Calculated properties

CSi3 (P3m1, no. 156) (-0.5% strain applied along the [0001] axis) was studied in DFT (PBEsol), where its volume equals 14.4 A^3/atom. Within Tersoff (force field), CSi7 (Cm, no. 8) (biaxially strained by -0.75% in the (001) plane) is found to have a volume of 16.9 A^3/atom. Within DFT-LDA, Hg2SSe (Cm, no. 8) (biaxially strained by +1.6% in the (010) plane) is found to have a volume of 26.8 A^3/atom. ZnSiO3 (Pnma, no. 62) was studied in MACE-MPA-0 (machine-learned potential), where its volume equals 8.6 A^3/atom. When ZnSiO3 (C2/c) is measured, the volume is 11.05 Å³/atom (diffraction). Within DFT (PBE), TiAgAl2 (R3m) is found to have a volume of 16.8 A^3/atom. Within AM05, NiCu3 (Cmmm, no. 65) (at a pressure of 4.5 GPa) is found to have a volume of 10.8 A^3/atom. NaLiZnO2 (I4mm, no. 107) (at a pressure of 7.5 GPa) was studied in RPBE, where its volume equals 12.1 A^3/atom. Within MACE-MPA-0 (machine-learned potential), LaMnSi2 (Cmcm) (-2% biaxial strain in the (010) plane) is found to have a volume of 18.6 A^3/atom. Experimentally, unstrained LaMnSi2 (Cmcm) has a volume of 18.86 Å³/atom (293 K, diffraction). baddeleyite (ZrO2) was studied in DFT (PBE), where its volume equals 12.0 A^3/atom. When ZrO2 (P21/c) is measured, the volume is 11.74 Å³/atom (diffraction). Ta2W2Mo (I4mm, no. 107) was studied in EAM (force field), where its volume equals 16.6 A^3/atom. trigonal Se was studied in PET-OMat-S (machine-learned potential), where its volume equals 29.8 A^3/atom. In the lab, Se (P3221) shows a volume of 27.10 Å³/atom (diffraction). Within PET-OMAD-S (machine-learned potential), Cd2SSe (R3m, no. 160) (biaxially strained by +1% in the (0001) plane) is found to have a volume of 26.7 A^3/atom. Pt2Si3 (P63/mmc, no. 194) (biaxially strained by -1.5% in the (0001) plane) was studied in revPBE, where its volume equals 16.1 A^3/atom. Within DFT (PBEsol), SnGe3Si2N8 (Pm, no. 6) (biaxially strained by -1.6% in the (001) plane) is found to have a volume of 12.0 A^3/atom. Within SevenNet-0 (machine-learned potential), Sc4InN5 (R-3m) (-0.8% biaxial strain in the (0001) plane) is found to have a volume of 11.6 A^3/atom. Within DFT (PBE), Nb2CN (P4/nmm, no. 129) (+1.5% strain applied along the [001] axis) is found to have a volume of 11.2 A^3/atom.